delafossite copper gallium oxide by HSE06 → volume 11 Å³ per atom [experiment: volume = 11.32 Å³/atom (diffraction)]
Co1 Cs1 O6 Rb2 (space group Ibam, No. 72) by r²SCAN+U → volume 20 Å³ per atom
Cr1 Mo1 N4 (space group P-6m2, No. 187) by r2SCAN → volume 9 Å³ per atom
Mg3Ga3N5 (space group P21/c) by HSE06 → volume 12 Å³ per atom
Ca2 Ge1 Hg2 O12 Ti3 (space group P21/c, No. 14) by r²SCANh → volume 11 Å³ per atom
B1 Co1 O3 (space group P-31c, No. 163) by r2SCAN → volume 8 Å³ per atom
B8 Ga1 V3 (space group P6/mmm, No. 191) by r2SCAN → volume 8 Å³ per atom
BiAsO3 (space group Pnn2) by r²SCAN+D4 → volume 16 Å³ per atom
Cs1 Cu2 Te4 V1 (space group Ama2, No. 40) by r²SCANh → volume 32 Å³ per atom
In4 S4 Se1 (space group C2/m, No. 12) by r²SCAN+rVV10 → volume 23 Å³ per atom
K2AgAlAs2 (space group Cmce) by HSE06 → volume 25 Å³ per atom
B12 Pa1 (space group P63/mmc, No. 194) by r2SCAN → volume 8 Å³ per atom